## monoclinic Mo2Ta2CN (space group P2/m)
DFT-PBEsol results
theoretical electronic band gap: 0.0 eV

## SnS2 (tin(IV) sulfide), ultrathin sheet
HSE06+D3(BJ) results
theoretical electronic band gap: 2.4 eV

## monoclinic PtPdGeSi (space group Pm), 2:2 superlattice
DFT-r2SCAN results
theoretical electronic band gap: 0.0 eV

## zinc-blende aluminum nitride
GW (G0W0@PBE) results
theoretical electronic band gap: 4.7 eV
observed: band gap 5.4 eV (zincblende, 0 K)

## GeBiSbTe4, ultrathin sheet, bilayer, one layer rotated by 180°, Te over deeper-lying Te
rev-vdW-DF2 results
theoretical electronic band gap: 0.0 eV

## Al2B2N2AsP (space group P-6m2), 1 + 1 superlattice
PBE+D3(BJ) results
theoretical electronic band gap: 0.0 eV

## rhombohedral SnCs2Br3Cl3 (space group R3m), 1:1 superlattice
HSE06@PBE results
theoretical electronic band gap: 3.0 eV

## orthorhombic Zn2Cd2Pd2TiHf (space group Pmm2), 1:1 superlattice
DFT-PBEsol results
theoretical electronic band gap: 0.0 eV

## FePt2Ni (space group P4/mmm)
DFT-PBEsol results
theoretical electronic band gap: 0.0 eV

## HgGeSe2, ultrathin sheet
HSE06@PBE results
theoretical electronic band gap: 0.7 eV

## rhombohedral Zn3S2Se (space group R3)
DFT-PBEsol results
theoretical electronic band gap: 1.7 eV

## cubic CaBr2 (calcium bromide) (space group Fm-3m)
DFT-HSE06 results
theoretical electronic band gap: 5.0 eV

## TlLuPI, ultrathin sheet, bilayer, one layer rotated by 180°, Tl directly above Lu
DFT (LDA) results
theoretical electronic band gap: 1.3 eV

## WMoSe2S2 (space group P-6m2), 2 + 2 superlattice
GW (G0W0@PBE) results
theoretical electronic band gap: 1.2 eV
observed: WMoSe2S2 (alloy, P63/mmc): optical gap 1.74 eV (nanostructure, UV-Vis absorbance)

## orthorhombic InAlAg2Te4 (space group P2221), 2:2 superlattice
DFT-PBE results
theoretical electronic band gap: 0.6 eV

## orthorhombic ordered Hf0.5Ti0.5Si (space group Pmc21), 1:1 superlattice
DFT-PBE results
theoretical electronic band gap: 0.0 eV

## ordered In0.5Ga0.5S, ultrathin sheet, 2L, θ = 180°, S-over-hollow registry
BLYP+D3 results
theoretical electronic band gap: 1.5 eV

## GaInSSe, ultrathin sheet
DFT (LDA) results
theoretical electronic band gap: 1.1 eV

## rhombohedral HgZnCd2S2Se2 (space group R3m), 2:2 superlattice
DFT-PBE results
remark: doubtful: the gap is so narrow that the bands may be crossed or inverted
theoretical electronic band gap: 0.0 eV

## WSTe, ultrathin sheet
HSE06@PBE results
theoretical electronic band gap: 1.8 eV

## rhombohedral ordered In0.5Al0.5Sb (space group R3m)
PBE+D3(BJ) results
theoretical electronic band gap: 0.4 eV

## MoS2 (molybdenum disulphide), ultrathin sheet, 2L, θ = 180°, S-over-hollow registry
DFT (LDA) results
theoretical electronic band gap: 1.2 eV

## anatase titania (space group I41/amd)
GW (G0W0@PBE) results
theoretical electronic band gap: 3.5 eV
observed: band gap 3.2 eV (anatase, bulk)

## trigonal Hg2PbZnS2Te2 (space group P3m1), 1:1 superlattice
DFT-r2SCAN results
theoretical electronic band gap: 0.2 eV

## orthorhombic NiPdCoMn (space group Pmmm)
r2SCAN+rVV10 results
theoretical electronic band gap: 0.0 eV

## rhombohedral AlSc2InO6 (space group R3)
DFT-HSE06 results
theoretical electronic band gap: 5.7 eV

## rhombohedral GaInSbAs (space group R3m)
optB88-vdW results
theoretical electronic band gap: 0.0 eV

## trigonal Cr2ZrHfC2N2 (space group P3m1), 1:1 superlattice
DFT-r2SCAN results
remark: not the ground state
theoretical electronic band gap: 0.0 eV

## hexagonal lanthana (space group P-3m1)
DFT-PBE results
theoretical electronic band gap: 3.9 eV
observed: band gap 5.4 eV

## tetragonal Ta2ScLaO8 (space group I-4)
DFT-PBEsol results
theoretical electronic band gap: 3.8 eV

## BiInSeTe2, sheet
DFT-HSE06 results
theoretical electronic band gap: 1.2 eV

## vacancy-ordered double perovskite Cs2SnCl6 (space group Fm-3m)
GW (G0W0@PBE) results
theoretical electronic band gap: 5.1 eV
observed: optical gap 4.66 eV (diffuse reflectance)